Calculated properties

| Crystal | Space group | Case | Theory | V/N [Å³/atom] | experiment |
|---|---|---|---|---|---|
| monoclinic Fr2Na3I2Br3 | C2/m | - | DFT (PBEsol) | 38.1 | - |
| trigonal ScHf2N3 | P-3m1 | - | HSE06 hybrid DFT | 11.5 | - |
| cubic TiSe2 | Fd-3m | - | GFN1-xTB (tight binding) | 20.9 | TiSe2 (P-3m1): volume 21.60 Å³/atom (diffraction) |
| CaIrGe3 | I4mm | - | PET-OMat-S (machine-learned potential) | 20.1 | - |
| monoclinic AgHg2InSeS3 | Cm | - | HSE06 hybrid DFT | 26.2 | - |
| monoclinic Hf2TiRuN4 | P2/m | - | DFT (PBEsol) | 10.5 | - |
| monoclinic Te4O4SeS3 | Cm | - | HSE06+D3(BJ) | 18.0 | - |
| tetragonal NaCdPO4 | I-4 | - | optB88-vdW | 15.6 | NaCdPO4 (Pna21): volume 12.71 Å³/atom (diffraction) |
| rhombohedral Pb3Mg2S3Se2 | R3m | - | DFT (PBEsol) | 23.5 | - |
| chalcopyrite CuBS2 | - | - | DFT (PBEsol) | 13.8 | - |
| rhombohedral Ge2S3 | R-3 | uniaxial [0001] strain of -2% | r2SCAN+rVV10 | 20.9 | - |
| orthorhombic HfV3O8 | Immm | - | r2SCAN meta-GGA | 10.4 | - |
| MnP-type NiSi | Pnma | - | MACE-MPA-0 (machine-learned potential) | 12.1 | volume 12.10 Å³/atom (diffraction) |
| orthorhombic W3Ta8Mo | Immm | pressurized to 8 GPa | N12 | 16.4 | - |
| Mg2Zn3SeTe4 | R3m | - | PET-OMAD-S+D3(BJ) (machine-learned potential) | 27.6 | - |
| MgCd2Zn5O8 | P3m1 | - | DFT (PBEsol) | 12.8 | - |
| ZrTa | P4/nmm | - | r2SCAN meta-GGA | 20.6 | - |
| tetragonal LaPt2GaGe | I4mm | - | PET-OMAD-S (machine-learned potential) | 18.9 | - |
| cubic GeTe | Fm-3m | - | HSE06 hybrid DFT | 26.4 | volume 27.16 Å³/atom (diffraction) |
| hexagonal CoPd5 | P-62m | - | PET-OMat-S (machine-learned potential) | 14.8 | - |
| tetragonal Ir2ZnGa | I4/mmm | - | r2SCAN+SOC | 13.6 | - |
| trigonal Ba2Au | P-3m1 | - | WC | 45.1 | - |
| rhombohedral MgHfN2 | R-3m | uniaxial [0001] strain of -1% | PET-OMAD-S (machine-learned potential) | 11.0 | - |
| RuRh2Pt | I-4m2 | - | mBEEF | 13.7 | - |
| Nb3In | Pm-3n | - | r2SCAN meta-GGA | 18.7 | volume 18.64 Å³/atom (diffraction) |
| orthorhombic CoNiCuSn | Pmmm | - | DFT-LDA | 12.4 | - |
| monoclinic Rb3BAs2 | C2/c | pressurized to 4.5 GPa | HSE06 hybrid DFT | 29.3 | Rb3BAs2 (C2/c) at ambient pressure: volume 34.62 Å³/atom (diffraction) |
| PtAlO4 | Cmmm | - | WC | 9.9 | - |
| cubic PdSn2 | Fm-3m | uniaxial [001] strain of +3% | r2SCAN meta-GGA | 22.8 | unstrained PdSn2 (I41/acd): volume 21.37 Å³/atom (diffraction) |
| rhombohedral SnGe2C | R3m | (0001) in-plane biaxial strain of -1% | r2SCAN meta-GGA | 19.0 | - |
| orthorhombic KAlS3 | Cmc2_1 | - | DFT-LDA | 21.8 | - |
| orthorhombic IrPtAl2 | Cmmm | - | HSE06 hybrid DFT | 13.9 | - |